Computed values

With DFT-LDA, we obtain for Sn3SSe5 (space group P3m1) a calculated smallest direct gap of 0.677 eV. In the lab, Sn3SSe5 (alloy, P-3m1) shows an optical gap of 1.41 eV (300 K, piezoreflectance).

Calculations on CsZnP (space group P63/mmc) with GGA-PBEsol (remark: doubtful) yield a mean electronic relative permittivity of 8.778 and a long-wavelength refractive index (mean over directions) of 2.963.

Calculations on tetragonal ordered Rb$_{0.5}$K$_{1.5}$S (space group P$\bar{4}$m2, tetragonal) with GGA-PBEsol yield a lowest optical phonon at the zone centre (negative if imaginary) of 66.28 cm⁻¹, a mean electronic relative permittivity of 3.196, a long-wavelength refractive index (mean over directions) of 1.788 and a birefringence (extraordinary less ordinary index) of 0.001.

Calculations on tetragonal Cs$_{2}$SrF$_{4}$ (space group I4/mmm, tetragonal) (external pressure of 1 GPa) with PET-MAD-S 1.6 (machine-learned potential) yield a volume of 23.4 Å³/atom.

With MACE-MPA-0 (machine-learned potential), we obtain for Sc2TiZn6 (space group P6/mmm) a lowest optical phonon at the zone centre (negative if imaginary) of 91.74 cm⁻¹.

With GGA-PBEsol, we obtain for tetragonal BaCu$_{2}$GaS$_{4}$ (space group I$\bar{4}$2m, tetragonal) an elastic constant C33 of 66.40 GPa, an elastic constant C44 of 22.04 GPa, a Poisson's ratio (Hill average) of 0.344, a longitudinal speed of sound in a polycrystal of 4.545 km/s, a transverse speed of sound in a polycrystal of 2.216 km/s and an elastic Debye temperature of 271.5 K.

With PET-OMAD-S (machine-learned potential), we obtain for Ba2AlTaO6 (space group Fm-3m) a shear modulus (Hill average) of 97.29 GPa, a Young's modulus (Hill average) of 244.8 GPa, an elastic constant C11 of 260.2 GPa, an elastic constant C12 of 122.6 GPa, an elastic constant C44 of 122.8 GPa and a highest zone-centre vibration of the computed cell of 769.3 cm⁻¹.

Calculations on monoclinic FeOsC$_{8}$O$_{8}$ (space group C2/m, monoclinic) with HSE yield a calculated band gap of 3.31 eV.